## C15 Laves phase Rh2Ba
r2SCAN+rVV10 results
average volume per atom: 19.9 Å3/atom

## cubic RhSbS [P213, No. 198]
r²SCAN results
average volume per atom: 18.6 Å3/atom

## monoclinic MoVRbO6 [Cc, No. 9]
r²SCAN results
average volume per atom: 14.8 Å3/atom

## LiMoO3F [P21/m]
HSE06 results
average volume per atom: 11.8 Å3/atom

## C15b Cu5Zr
r²SCAN results
average volume per atom: 13.2 Å3/atom

## monoclinic In2Ag2SiSe6 [Cc, No. 9]
r2SCAN+rVV10 results
average volume per atom: 25.6 Å3/atom

## Ca2(CN2)F2 [P21/m]
HSE06 results
average volume per atom: 14.4 Å3/atom

## tetragonal Ir2BaC [P4/mmm, No. 123]
r²SCAN results
average volume per atom: 20.8 Å3/atom

## monoclinic CaN6 [C2/m, No. 12]
r²SCAN results
average volume per atom: 15.2 Å3/atom

## rhombohedral HfNaSe2 [R-3m, No. 166]
r2SCAN+rVV10 results
average volume per atom: 21.8 Å3/atom

## CaNi2Si [Cmcm]
r²SCAN results
average volume per atom: 16.7 Å3/atom
expt.: CaNi2Si (P63/mmc): volume 17.16 Å³/atom (diffraction)

## tetragonal RbN4Br [P4/mmm, No. 123]
r2SCAN+rVV10 results
average volume per atom: 25.7 Å3/atom

## LuRh2Sn [I4/mmm]
r²SCAN results
average volume per atom: 17.4 Å3/atom

## RbY2AuTe4 [Cmcm]
r²SCAN results
average volume per atom: 33.2 Å3/atom

## monoclinic WPb2O5 [Cc, No. 9]
r²SCAN results
average volume per atom: 15.2 Å3/atom

## tetragonal ZnCuCaSi2 [I-4m2, No. 119]
r²SCAN results
average volume per atom: 16.8 Å3/atom

## orthorhombic Mo2BiTlO8 [I222, No. 23]
r²SCAN results
average volume per atom: 16.8 Å3/atom

## trigonal NbInCl6 [P312, No. 149]
r2SCAN+rVV10 results
average volume per atom: 27.9 Å3/atom

## hexagonal GaZnMg [P63mc, No. 186]
PBEsol results
average volume per atom: 17.3 Å3/atom

## monoclinic Nb2SbH2Te3 [Pm, No. 6]
r²SCAN results
average volume per atom: 21.3 Å3/atom

## tetragonal Ga2BeSe4 [I-4, No. 82]
r²SCAN results
average volume per atom: 22.4 Å3/atom

## tetragonal Re5W2SiB2 [P4/mbm, No. 127]
r²SCAN results
average volume per atom: 12.7 Å3/atom

## cubic TiH2
r²SCAN results
average volume per atom: 7.1 Å3/atom
expt.: volume 7.25 Å³/atom (diffraction)

## TiGeTe6 [C2/m]
r2SCAN+rVV10 results
average volume per atom: 30.3 Å3/atom